First-principles data

Ni4NbAs2 in P42/mnm, No. 136 by r2SCAN => worst-axis ρ0λ 19.9 ×10⁻¹⁶ Ω m²
Al3MnSc2 in P63/mmc, No. 194 by r2SCAN => mean Bader charge on scandium atoms 1.39 e, mean Bader charge on manganese atoms -1.13 e, mean Bader charge on aluminum atoms -0.55 e
SrLiC3O3N3 in C2/c, No. 15 by r2SCAN => mean atomic volume 10.9 Å³ per atom [observed: volume 10.94 Å³/atom (293 K, diffraction)]
Be2Re in P63/mmc, No. 194 by r2SCAN (remark: metallic, and in good metals electrons carry most of the heat) => B/G ratio 1.34, longitudinal wave speed cL 6.62 km s⁻¹, shear-wave speed cs 4.05 km s⁻¹, average sound speed v_avg 4.47 km s⁻¹, characteristic Debye temperature Θ 624 K, glass limit of κ_lat 1.8 W m⁻¹ K⁻¹
KRb5Br6 in C2/m, No. 12 by r²SCAN+rVV10 => ΔEf -1.98 eV/atom
AcBaCsCl6 in P-31c, No. 163 by r²SCAN+rVV10 => cesium electric field gradient (Vzz) 4.14 ×10²¹ V/m², EFG asymmetry parameter η at the Cs site 0.00, Cs quadrupolar coupling constant CQ (absolute value) 0.344 MHz, maximum cesium nuclear quadrupole resonance (NQR) frequency 0.074 MHz, barium electric field gradient (Vzz) 5.30 ×10²¹ V/m², EFG asymmetry parameter η at the Ba site 0.00
CdGeBi2 in I-42d by r²SCAN+rVV10 => calculated VBM–CBM gap 0.00 eV
BaTiAs2O8 in C2/m, No. 12 by r2SCAN => electron effective mass 1.70 m_0
La5AuSn3 in P63/mcm by r2SCAN => tin electric field gradient (Vzz) 8.50 ×10²¹ V/m², EFG asymmetry parameter η at the Sn site 0.41
Bi3SnLa8Te4 in R-3m, No. 166, 119Sn Mössbauer spectrum by r²SCAN+rVV10 => isomeric shift of Sn referred to CaSnO3 or SnO2 1.95 mm/s, quadrupolar splitting for Sn -0.12 mm/s, tin electric field gradient (Vzz) 1.42 ×10²¹ V/m², EFG asymmetry parameter η at the Sn site 0.00
BaAg2SeS in I4cm by r²SCAN+rVV10 => electron effective mass 0.21 m_0
AlKS4 in P-1, No. 2 by r²SCAN+rVV10 => ΔEf -0.94 eV/atom
BaHgOsO6 in C2 by r2SCAN => effective hole mass along a direction 2° from the a axis 2.6 m_0, effective mass of holes in the b direction 6.8 m_0, hole mass 2° off the ab-plane normal 43 m_0
PuBr3-type DyCl3 by r²SCAN+rVV10 (remark: 4f levels left out) => ∂Eg/∂p -118 meV/GPa, calculated derivative of the band gap with respect to ln V 2.98 eV, calculated slope of the minimum direct gap vs. ln(V/V0) 1.97 eV, bulk modulus −V(∂P/∂V) 25.3 GPa
La6ScAg5 in Cmmm by r2SCAN => electron occupation of the 4d subshell per silver atom 9.7, occupied Ag 4d band center relative to the Fermi level -5.01 eV
C24H34CoN2O10 in P-1, No. 2 by r²SCAN+rVV10 => nitrogen electric field gradient (Vzz) -6.94 ×10²¹ V/m², EFG asymmetry parameter η at the N site 0.15, N quadrupolar coupling constant CQ (absolute value) 3.43 MHz, maximum nitrogen nuclear quadrupole resonance (NQR) frequency 2.70 MHz, cobalt electric field gradient (Vzz) 12.1 ×10²¹ V/m², EFG asymmetry parameter η at the Co site 0.68